{"compound": "3C-silicon carbide", "space_group": "F-43m", "system": "-3% equibiaxial strain in (111)", "method": "EDIP (force field)", "E_strained − E_unstrained [meV atom⁻¹]": 31.04, "⟨σ∥⟩ (tension positive) [GPa]": -16.59}
{"compound": "Ag7InSe4", "space_group": "C2/m", "method": "PBEsol", "mass density [g cm⁻³]": 7.236, "mean NN distance [angstrom]": 2.580, "unit cell dimension a [angstrom]": 11.70, "cell parameter along the b axis [angstrom]": 7.855, "lattice constant c [angstrom]": 8.111, "∠(a, c) of the conventional cell [deg]": 133.1}
{"compound": "pyrite-type ruthenium disulphide", "space_group": "Pa-3", "method": "PBEsol", "theoretical band gap [eV]": 0.48, "measured": "band gap 1.3 eV (indirect)"}
{"compound": "NbInO2S2", "space_group": "P21", "system": "-0.8% equibiaxial strain in (001)", "method": "PBEsol", "unit cell dimension a [angstrom]": 5.702, "cell parameter along the b axis [angstrom]": 5.639, "lattice constant c [angstrom]": 5.828, "mass density [g cm⁻³]": 5.406, "mean NN distance [angstrom]": 2.163, "distance from sulfur to the closest atom in its first coordination shell [angstrom]": 2.555}
{"compound": "RuWTa2", "space_group": "P4/mmm", "system": "-1.5% uniaxial strain parallel to [110]", "method": "PBEsol", "mean lateral strain ε_lat [%]": 0.516}
{"compound": "AgCoBr2", "space_group": "R3m", "method": "PBEsol", "volume [Å3/atom]": 24.0}
{"compound": "Ni3In5Al", "space_group": "P3m1", "method": "PBEsol", "mass density [g cm⁻³]": 7.776, "mean NN distance [angstrom]": 2.581, "Ni-site bond length averaged over the 8 nearest neighbours [angstrom]": 2.620}
{"compound": "rhombohedral rubidium germanium iodide", "system": "+1.5% equibiaxial strain in (10-10)", "method": "vdW-DF-cx", "volume [Å3/atom]": 41.9, "measured": "unstrained RbGeI3 (Pm-3m): volume 43.07 Å³/atom (diffraction)"}
{"compound": "Zn3LaSi2", "space_group": "P6/mmm", "system": "starting from the P6/mmm structure", "method": "r2SCAN", "D(E) averaged from about 0.4 eV below to about 0.4 eV above EF [states/eV per atom]": 0.421}
{"compound": "MoWGe2Si2", "space_group": "C2/m", "system": "+1.5% equibiaxial strain in (010)", "method": "PBEsol", "largest Mo–ligand distance in the first coordination shell [angstrom]": 2.722, "perpendicular strain ε⊥ along the (010) normal [%]": -0.798}
{"compound": "cubic LAO", "space_group": "Pm-3m", "system": "-3% uniaxial strain parallel to [001]", "method": "PBE+D3", "E_strained − E_unstrained [meV atom⁻¹]": 9.628, "uniaxial stress (tension positive) [GPa]": -9.601}
{"compound": "IrPtSi2", "space_group": "P21/m", "system": "+1% biaxial strain in the (010) plane", "method": "r2SCAN", "D(E) averaged from about 0.2 eV below to about 0.2 eV above EF [states/eV per atom]": 0.134}
{"compound": "ordered Ta0.5Nb0.5P", "space_group": "Pmm2", "system": "-1% equibiaxial strain in (010)", "method": "MACE-MPA-0 (machine-learned potential)", "volume [Å3/atom]": 15.3}
{"compound": "hexagonal GST-225", "space_group": "P-3m1", "system": "-2% equibiaxial strain in (0001)", "method": "rev-vdW-DF2", "E_strained − E_unstrained [meV atom⁻¹]": 6.741, "⟨σ∥⟩ (tension positive) [GPa]": -1.679}
{"compound": "Sr2ZrHfO6", "space_group": "P4mm", "method": "SevenNet-l3i5 (machine-learned potential)", "remark": "without LO-TO splitting", "highest phonon wavenumber at q = 0 (without LO–TO splitting) [cm⁻¹]": 745}
{"compound": "rock-salt RbCl", "space_group": "Fm-3m", "method": "HSE06", "theoretical band gap [eV]": 6.06, "measured": "band gap 8.3 eV"}